Zr2FeIn, (110) film, about 9 Å thick (on the ordered crystal's own axes), with Sn for the outermost In | DFT-HSE06 | theoretical bandgap 0.0 eV
tetragonal AlZn2AgSe4 in I-42m, No. 121, Ni_Al, 1 out of 5 | DFT-HSE06 | substitution energy 2.5 eV
monoclinic HgAg2GeSSe3 in Cm, No. 8, Ga_Ge, 1 out of 4 | DFT-r2SCAN | theoretical widest band gap in the vicinity of the Fermi level 0.228 eV | theoretical highest occupied to lowest unoccupied eigenvalue gap 0.000 eV
chalcopyrite CdGeAs2 in I-42d, Ru substituting for Ge, 1 in 8 | DFT-HSE06 | theoretical widest band gap in the vicinity of the Fermi level 0.859 eV | theoretical highest occupied to lowest unoccupied eigenvalue gap 0.859 eV [experiment: undoped CdGeAs2 (I-42d): band gap = 0.57 eV]
BaScAs in P4/nmm | DFT-PBEsol | density of states within about 0.4 eV of the Fermi energy 1.083 states/eV per atom
trigonal Ti2NbC3 in P-3m1, No. 164 | DFT-r2SCAN | lattice constant a 3.103 Å | unit-cell edge length c 7.572 Å | ρ 5.908 g/cm^3 | mean NN distance 2.185 Å | min. internuclear distance 2.174 Å
Mg3Pt3Al2 in P63/mcm, Cd substituting for Al, 1 in 8 | DFT-r2SCAN | density of states within about 0.4 eV of the Fermi energy 0.357 states/eV per atom
tetragonal CoZrGe in P4/nmm, No. 129, (001) surface, 6.4 Å thick | r2SCAN+SOC (remark: doubtful: it includes the strain energy of another functional's geometry) | surface formation energy 1.3 J m-2
Rb2CuAgHfTe4 in C222 | DFT-r2SCAN | average distance from Ag to its 4 nearest neighbors 2.837 Å
LaZrGe in I4/mmm, Bi substituting for Ge, 1 in 10 | DFT-PBEsol | density of states within about 0.4 eV of the Fermi energy 1.187 states/eV per atom
orthorhombic CoScH3 in Cmcm, No. 63, (100) surface, 3.4 Å thick | DFT-HSE06 | max. atomic spin moment ms 1.130 Bohr magnetons
rhombohedral MoW2Si5C8 in R3m, No. 160, N_C (site 7 of 8), 3.12% N substitution | DFT-PBEsol | density of states within about 0.4 eV of the Fermi energy 0.349 states/eV per atom
hexagonal LiNaO2 in P63/mmc, No. 194 | SCAN+rVV10 | mh* (harmonic average over directions) 1.552 m₀
orthorhombic Au3Sb2 in Pbam, No. 55, (010) surface, 12.6 Å thick | DFT-r2SCAN (remark: doubtful) | density of states within about 0.2 eV of the Fermi energy 0.349 states/eV per atom
trigonal VTaN in P3m1, No. 156 | PBEsol+DMFT | maximum PM-phase persistent d-shell moment 0.203 Bohr magnetons | max. d-shell μ_inst 1.814 Bohr magnetons
rhombohedral As3Se4 in R-3m, No. 166, 2D sheet, 2L | r2SCAN+D3(BJ) (remark: doubtful) | density of states within about 0.2 eV of the Fermi energy 0.379 states/eV per atom
monoclinic Sb4Sc3BiSe6Te6 in Pm, No. 6 | HSE06+D3 | volume per atom 28 A^3/atom
NaGaSi in P63/mmc | DFT-HSE06 | average electron effective mass 0.36 m₀
orthorhombic NiNbSi in Pnma, No. 62 | WC | volume per atom 13 A^3/atom
triclinic CdPbS2 in P1, No. 1, V_Pb^{×} (site 3 of 3), 24-atom supercell, elemental reference states | PET-OMat-S (machine-learned potential) | E_form 2.0 eV
Ba2Mg6Ge3 in P-62m | DFT-r2SCAN | volume per atom 26 A^3/atom
TiPt2Se3Te3 in P3m1, Cl substituting for Te (site 3 of 3), 1 in 12 | optPBE-vdW | density of states within about 0.4 eV of the Fermi energy 0.483 states/eV per atom | DOS spin polarization near EF 20.17 % | net spin magnetic moment per cell 1.309 Bohr magnetons | max. atomic spin moment ms 0.349 Bohr magnetons
trigonal Sn2Ir2Zn in P-3m1, No. 164, (10-11) surface, 12.4 Å thick | DFT-PBEsol | surface formation energy 1.2 J m-2
monoclinic TlMoOCl4 in C2, No. 5, 2D sheet, 2L | rVV10 | IP 6.3 eV
tetragonal RuTiBa2O6 in P4/mmm, No. 123, O_i^{×}, 30 atoms/cell | DFT-PBEsol (remark: doubtful) | DOS spin polarization near EF -0.17 %
rhombohedral BaGe7P12 in R-3, No. 148 | PET-OMat-S (machine-learned potential) | stiffness matrix element C44 24.76 GPa | ν_VRH 0.208
tetragonal Zn3Se2Te in I-4m2, No. 119, (100) surface, 8.2 Å thick | DFT-r2SCAN | IP 5.6 eV
monoclinic FeSc2C2 in C2/m, No. 12 | DFT-PBEsol | isotropic aggregate VP 7.373 km/s | speed of sound (shear waves, polycrystal) 4.090 km/s | θD^el 582.6 K
HfZrVS6 in Cm, sheet, 1 layer | HSE06+D3(BJ) (remark: doubtful: it includes the strain energy of another functional's geometry) | E_form -1.4 eV atom⁻¹
tetragonal ZnAg2SiO4 in I-4, No. 82, (100) surface, 4.9 Å thick | DFT-PBEsol | conduction band minimum below the vacuum level 3.9 eV
triclinic Zr5S2Se8 in P-1, No. 2, Bi_S, 1 out of 4 | HSE06+D3(BJ) | theoretical highest occupied to lowest unoccupied eigenvalue gap 0.000 eV
triclinic BiPd2O4 in P-1, No. 2, In_Bi, 1 out of 4 | DFT (LDA) (remark: doubtful: it includes the strain energy of another functional's geometry) | substitution energy 0.0 eV